{"compound": "TaW3Mo4", "space_group": "Pmm2", "method": "hybrid DFT (HSE06)", "volume [Å³ per atom]": 16.1}
{"compound": "Pd5FeCo2", "space_group": "I4/mmm", "method": "DFT (PBEsol)", "remark": "without LO-TO splitting", "top optical phonon [cm⁻¹]": 246}
{"compound": "GaIrRuCa2Si", "space_group": "Pmm2", "method": "hybrid DFT (HSE06)", "energy of formation [eV per atom]": -0.73}
{"compound": "BiTaK2O6", "space_group": "Fm-3m", "method": "DFT (r2SCAN)", "volume [Å³ per atom]": 13.6}
{"compound": "Al2W2S3O5", "space_group": "P1", "method": "DFT (LDA)", "remark": "doubtful: it includes the strain energy of another functional's geometry", "energy of formation [eV per atom]": -1.83}
{"compound": "GdTeCl", "space_group": "P4/nmm", "method": "DFT (PBEsol)", "energy of formation [eV per atom]": -1.87}
{"compound": "HfTiSn2", "space_group": "P4/mmm", "method": "optB88-vdW", "energy of formation [eV per atom]": -0.08}
{"compound": "MoCo3Si4", "space_group": "R3", "method": "PET-OMat-S (machine-learned potential)", "lowest optical phonon at the zone centre (negative if imaginary) [cm⁻¹]": 148.8}
{"compound": "SrO3", "space_group": "Aea2", "system": "15 GPa", "method": "DFT (PBEsol)", "remark": "without LO-TO splitting", "top optical phonon [cm⁻¹]": 956}
{"compound": "RhIrBa", "space_group": "Imma", "method": "DFT (PBEsol)", "energy of formation [eV per atom]": -0.09}
{"compound": "BiNaF4", "space_group": "I4_1/amd", "method": "HSE12s", "mean electron mass [electron masses]": 1.06}
{"compound": "GeSi2", "space_group": "I4_1/amd", "system": "1 GPa", "method": "DFT (PBEsol)", "volume [Å³ per atom]": 20.6}
{"compound": "Pb2ZnSe3", "space_group": "P-3m1", "method": "hybrid DFT (HSE06)", "lowest optical phonon at the zone centre (negative if imaginary) [cm⁻¹]": -42.79}
{"compound": "Co4Pd3Ni", "space_group": "C222", "method": "DFT (PBEsol)", "bulk modulus [GPa]": 216}
{"compound": "VTi4HfN6", "space_group": "P3m1", "method": "hybrid DFT (HSE06)", "remark": "doubtful: it includes the strain energy of another functional's geometry", "energy of formation [eV per atom]": -1.66}
{"compound": "K2InBiI5Br", "space_group": "P1", "method": "DFT (PBEsol)", "remark": "doubtful", "mean electronic relative permittivity": 6.209, "long-wavelength refractive index (mean over directions)": 2.492}
{"compound": "ZrWFe2", "space_group": "P4/mmm", "method": "PET-OMat-S (machine-learned potential)", "lowest optical phonon at the zone centre (negative if imaginary) [cm⁻¹]": 99.45}
{"compound": "Zr2MnFeRu4", "space_group": "I4/mmm", "method": "DFT (PBEsol)", "volume [Å³ per atom]": 14.8}
{"compound": "Li2O", "space_group": "P42/mnm", "system": "+1.5% uniaxial strain along [100]", "method": "vdW-DF-C09", "volume [Å³ per atom]": 9.8, "measured": "unstrained Li2O (Fm-3m): volume = 8.19 Å³/atom (diffraction)"}
{"compound": "Nb3TaB4", "space_group": "Cm", "method": "DFT (PBEsol)", "energy of formation [eV per atom]": -0.86}
{"compound": "LaLi2AgP2", "space_group": "P-3m1", "system": "uniaxial strain ∥ [0001]: -1.5%", "method": "evGW0@r2SCAN", "calculated band gap [eV]": 0.71}
{"compound": "NiK2Cl4", "space_group": "P4/mmm", "method": "MS-B86bl", "volume [Å³ per atom]": 32.0}
{"compound": "Ag5MgSr", "space_group": "I-4m2", "system": "uniaxial strain ∥ [001]: +1.5%", "method": "DFT (PBEsol)", "lowest optical phonon at the zone centre (negative if imaginary) [cm⁻¹]": 65.02}
{"compound": "MoWSiGe3", "space_group": "Cm", "method": "hybrid DFT (HSE06)", "calculated band gap [eV]": 0.00}
{"compound": "InAl4P5", "space_group": "I-4m2", "method": "DFT (PBEsol)", "elastic constant C13 [GPa]": 63.76, "elastic constant C33 [GPa]": 118.9, "elastic constant C44 [GPa]": 54.90, "Poisson's ratio (Hill average)": 0.282, "Vickers hardness (empirical estimate) [GPa]": 6.387, "longitudinal speed of sound in a polycrystal [km/s]": 6.885}
{"compound": "AgRuO3", "space_group": "Pmmm", "method": "MACE-MPA-0 (machine-learned potential)", "lowest optical phonon at the zone centre (negative if imaginary) [cm⁻¹]": 81.74}
{"compound": "CdLiCsTe2", "space_group": "I-4m2", "method": "AM05", "calculated band gap [eV]": 1.59}
{"compound": "TaYGe", "space_group": "P4/nmm", "method": "DFT (PBEsol)", "remark": "doubtful: the average over energy may be far from the value at the Fermi level itself, and can even change the other way", "density of states within about 0.2 eV of the Fermi level [states/eV per atom]": 0.989}
{"compound": "Pb2La2SO3Cl2", "space_group": "Pm", "method": "DFT (r2SCAN)", "highest zone-centre vibration of the computed cell [cm⁻¹]": 451.7}
{"compound": "CsTlIn2I4", "space_group": "P2/m", "system": "+1% uniaxial strain along [010], other dimensions held", "method": "DFT (PBEsol)", "remark": "without LO-TO splitting", "top optical phonon [cm⁻¹]": 82}
{"compound": "Sc3C2", "space_group": "R-3c", "method": "DFT (r2SCAN)", "energy of formation [eV per atom]": -0.62}
{"compound": "WTl6O12", "space_group": "R-3", "system": "at the lattice parameters of Sc6WO12", "method": "DFT (PBEsol)", "remark": "without LO-TO splitting", "top optical phonon [cm⁻¹]": 925}